DFT results

Calculations on ZnGa₂S₂Se₂ in Cmm2 with LDA yield a conduction-band effective mass of 0.18 m_0.

When ZrO2 (monoclinic, P21/c) is measured, the smallest direct gap is 5.3 eV (electron energy loss spectroscopy). Calculations on rutile-type ZrO2 in P42/mnm with HSE06@PBE yield a calculated lowest direct bandgap of 5.536 eV.

Calculations on CoHg₅O₆ in P3m1 with PBEsol yield a magnetic moment per atom of 0.27 μ_B/atom.

With r2SCAN, we obtain for In₃PAs₂ in Pmm2 ((001)-plane biaxial strain: +1%) a volume per atom of 27.8 Å^3/atom.

With HSE06@PBE, we obtain for Na₂Mg₂CS in P4mm (+1.5% biaxial (001) strain at constant perpendicular cell length) a calculated band gap of 1.20 eV.

With r2SCAN, we obtain for o-LiMnO₂ ((010)-plane biaxial strain: +1%) a distance from O to its farthest first-shell neighbor of 2.266 Å and an out-of-plane strain ε_⊥ for the (010) orientation of -0.992 %.

Calculations on GaBP2 in P3m1 with PBE yield a volume per atom of 16.3 Å^3/atom.

With PBE, we obtain for Sn3ZrPtS7 in I4mm (on the lattice of Pb3ZrPtS7) (remark: doubtful) a N(E) within ~0.4 eV of E_F of 0.257 states/eV per atom.

With PBE, we obtain for Sr₃Co₂Au₆Sn₃ in C2/m a lattice parameter a of 17.29 Å, a lattice parameter b of 4.422 Å, a lattice parameter c of 9.936 Å and a lattice angle β of the conventional cell of 120.3 degrees.

Calculations on Hf₂N in P4₂/mnm with PBEsol yield a volume per atom of 15.1 Å^3/atom.

With PET-OMat-S (machine-learned potential), we obtain for Ca₂NiMoO₆ in Fm3̄m an isotropic shear modulus μ (Hill approximation) of 65.13 GPa, an E_Hill of 169.4 GPa, an elastic stiffness coefficient c11 of 242.5 GPa, an elastic stiffness coefficient c12 of 91.03 GPa, an elastic stiffness coefficient c44 of 58.88 GPa and a ν (Hill average) of 0.300.

Calculations on PtSb₄ in Ccce with PBEsol yield a N(E) within ~0.2 eV of E_F of 0.580 states/eV per atom.

Calculations on ordered Mg₀.₅Zn₀.₅Se in P3m1 ((0001)-plane biaxial strain: +1.6%) with PBEsol+D3(BJ) yield a volume per atom of 24.6 Å^3/atom.

With PET-OMat-S (machine-learned potential), we obtain for In₃PAsSb in P3m1 a ΔE_f of -0.15 eV/atom.

Calculations on ordered Ta₀.₅Nb₁.₅Se₃ in Pm with GFN1-xTB (tight binding) yield a N(E) within ~0.2 eV of E_F of 0.835 states/eV per atom.

With PBEsol, we obtain for ordered Hf₀.₅Zr₀.₅Se₂ in R3̄m ((0001)-plane biaxial strain: +3%) a volume per atom of 22.0 Å^3/atom.

With PBE+U, we obtain for YCr3ZnO8 in P3m1 a magnetic moment per atom of 0.54 μ_B/atom.

With PBE0, we obtain for Pb₂SnTiO₆ in P4/mmm a calculated lowest direct bandgap of 3.749 eV.

Calculations on an atomically thin sheet of GeSe (ε_xx = +3%, other strain components zero, x ∥ shortest lattice vector) with revTPSS yield a conduction-band effective mass of 0.22 m_0.

With PBE, we obtain for an atomically thin sheet of CdI₂ a direction-averaged hole mass m_h (harmonic mean) of 0.738 m_0.

Calculations on MgGeN2 in P3m1 with PET-MAD-S 1.6 (machine-learned potential) yield an elastic stiffness coefficient c44 of 66.61 GPa, a ν (Hill average) of 0.245, a v_L (polycrystal) of 7.569 km s⁻¹, a transverse sound velocity v_t of the polycrystalline aggregate of 4.396 km s⁻¹ and a Debye temperature from elastic constants of 635.1 K.

Calculations on Pb₂MnNiO₅ in Ima2 with PBE+U yield a ΔE_f of -1.38 eV/atom.

Calculations on Y2CdSe4 in P3m1 (at 1.5 GPa) with PBE yield a conduction-band effective mass of 0.78 m_0.

Calculations on SnCO4 in P321 with r2SCAN yield a conduction-band effective mass of 0.38 m_0.

With MACE-MPA-0 (machine-learned potential), we obtain for Pd₄Au₃Ag in C2/m ((100)-plane biaxial strain: +3%) a total energy per atom referenced to zero strain of 11.83 meV atom⁻¹ and an average of the two in-plane principal stresses (tension taken as positive) of 3.424 GPa.

Calculations on CsPbIBr₂ in P4/mmm with AM05 yield a volume per atom of 45.1 Å^3/atom.

Calculations on HfW₃O₈ in Immm with PBE yield a calculated band gap of 0.00 eV.

Calculations on TcO3 in Pm-3m with r2SCAN (remark: doubtful) yield a N(E) within ~0.2 eV of E_F of 0.244 states/eV per atom.

Calculations on an atomically thin sheet of ScGe₂SbS₅ with SCAN (remark: doubtful) yield a conduction band minimum below the vacuum level of 5.65 eV.

Calculations on Mg4SiGe in P4/mmm (+1.5% uniaxial strain along [100]) with PET-MAD-S 1.6+D3(BJ) (machine-learned potential) yield a lowest Γ-point phonon frequency excluding acoustic modes (imaginary reported as negative) of 146.7 1/cm.

With PBE+D3(BJ), we obtain for As8Te9 in R-3m a lattice parameter a of 4.027 Å, a lattice parameter c of 94.85 Å, a theoretical density of 6.537 g/cm3 and an average nearest-neighbour interatomic distance of 2.829 Å.

With rSCAN, we obtain for KAlH₄ in I4̄m2 a calculated lowest direct bandgap of 4.550 eV.